Calculated properties

Q: What does r2SCAN give for orthorhombic Ba5(BO3)3(CN) in C2221?
A: The rms vibrational amplitude of C in the a direction at 298 K is 0.197 angstrom, the rms displacement of C along the b axis at 298 K is 0.168 angstrom, the rms displacement of C along c at 298 K is 0.126 angstrom, the rms vibrational amplitude of O in the a direction at 298 K is 0.107 angstrom, the rms displacement of O along the b axis at 298 K is 0.122 angstrom and the rms displacement of O along c at 298 K is 0.125 angstrom.

Task: estimate the HSE06 with spin–orbit coupling result for tetragonal CdSb2 in I4122.
Answer: intrinsic Saa(300 K) -92 μV K⁻¹, intrinsic Saa(600 K) -32 μV K⁻¹, intrinsic Saa(900 K) -44 μV K⁻¹, Sc (undoped, 300 K) -245 μV K⁻¹, Sc (undoped, 600 K) -232 μV K⁻¹ and Sc (undoped, 900 K) -198 μV K⁻¹

Q: What does r2SCAN+rVV10 give for rhombohedral RbNdSe2 in R-3m?
A: The mean atomic volume is 32 Å3/atom.
When RbNdSe2 (R-3m) is measured, the volume is 31.93 Å³/atom (153 K, diffraction).

Q: What does r2SCAN+rVV10 give for Ag3CuIn4Te8 in P-4 (at 300 K)?
A: The lattice thermal conductivity is 1.7 W/m-K, the κ_lat without phonon-isotope scattering is 1.7 W/m-K, the lattice thermal conductivity of a polycrystal with 100 nm grains is 0.96 W/m-K, the lattice thermal diffusivity αL is 1.3 mm²/s, the constant-volume volumetric heat capacity ρc_v is 1.24 MJ/(m³ K) and the anharmonic linewidth/frequency (heat-capacity-weighted, %) is 3.7.

Task: estimate the r2SCAN and r2SCAN+rVV10 result for monoclinic Sn2OF2 in C2/m.
Answer: static εr 17

Q: What does r2SCAN with spin–orbit coupling give for electrons in orthorhombic BaAl2Se4 in Cccm?
A: The Seebeck coefficient (1e+18 cm⁻³ doping, 900 K) is -602 μV K⁻¹, the Seebeck coefficient (1e+19 cm⁻³ doping, 900 K) is -405 μV K⁻¹, the Seebeck coefficient (1e+20 cm⁻³ doping, 900 K) is -222 μV K⁻¹ and the Seebeck coefficient (1e+21 cm⁻³ doping, 900 K) is -82 μV K⁻¹.

Task: estimate the r2SCAN result for monoclinic Rb2NaCo(CN)6 in P21/c.
Answer: per-axis rms displacement of Rb atoms from equilibrium at 0 K 0.061 angstrom, per-axis rms displacement of Na atoms from equilibrium at 0 K 0.070 angstrom, per-axis rms displacement of Co atoms from equilibrium at 0 K 0.046 angstrom, per-axis rms displacement of C atoms from equilibrium at 0 K 0.069 angstrom and per-axis rms displacement of N atoms from equilibrium at 0 K 0.085 angstrom

Task: estimate the r2SCAN with spin–orbit coupling result for holes in rhombohedral BiScTe3 in R3m (remark: The undoped crystal's own electrons and holes change the coefficient by 10 μV/K or more up to 10¹⁹ per cm³ at 300 K, up to 10¹⁹ at 600 K and up to 10²⁰ at 900 K, and the second set's often at heavier doping and lower temperature too. Those values hang on the gap, and on giving electrons and holes the same relaxation time. r2SCAN usually makes a gap too narrow. HSE06 gives these bands a gap of 0.03 eV).
Answer: (S²σ/τ)_max at T = 300 K 5.4 ×10¹⁰ W/(m K² s), (S²σ/τ)_max at T = 600 K 16 ×10¹⁰ W/(m K² s) and (S²σ/τ)_max at T = 900 K 28 ×10¹⁰ W/(m K² s)